Simulation summary

We ran evGW0@r²SCAN on AgGaGeSe4 (I-4) (+2.4% uniaxial strain along [100], other dimensions held) and found that its theoretical energy band gap is 2.35 eV. In the lab, unstrained AgGaGeSe4 (tetragonal) shows a band gap of 2.27 eV. When cubic Zr3As (Pm-3n) is calculated with r²SCAN+SOC, the mean atomic volume is 20.3 Å^3/atom. We ran AM05 on tetragonal Rb2SrMgBi2 (P-4m2) (remark: without LO-TO splitting) and found that its highest optical phonon frequency at Γ is 175 1/cm. We ran WC on hexagonal MoB2 (molybdenum diboride) (P6_3/mmc) and found that its theoretical energy band gap is 0.00 eV. When MoB2 (hexagonal, P6/mmm) is measured, the band gap is 0 eV (metallic, no gap). When rhombohedral NaLi2MoF6 (R-3) is calculated with MACE-MPA-0 (machine-learned potential), the isotropic shear modulus μ (Hill approximation) is 24.18 GPa, the VRH Young's modulus is 62.39 GPa, the elastic modulus C11 is 80.95 GPa, the elastic modulus C12 is 27.67 GPa, the elastic modulus C13 is 32.19 GPa and the elastic modulus C33 is 104.9 GPa. We ran BEEF-vdW on orthorhombic MoPAs (Cmc2_1) (-0.75% biaxial strain in the (001) plane) and found that its N(E) within ~0.2 eV of E_F is 0.175 states/eV per atom, its ΔE vs. the undeformed cell is 1.861 meV/atom and its avg. in-plane stress (+ = tension) is -2.345 GPa. When monoclinic W2SeSTe2 (Pm) is calculated with GLLB-SC, the directional harmonic mean hole mass ⟨1/m_h*⟩⁻¹ is 0.932 m_e. When trigonal Ba3SrNb2O9 (P-3m1) (+2% uniaxial strain along [11-20]) is calculated with MACE-MPA-0 (machine-learned potential), the mean atomic volume is 16.5 Å^3/atom. As measured, unstrained Ba3SrNb2O9 (P63/mmc) has a volume of 16.33 Å³/atom (diffraction).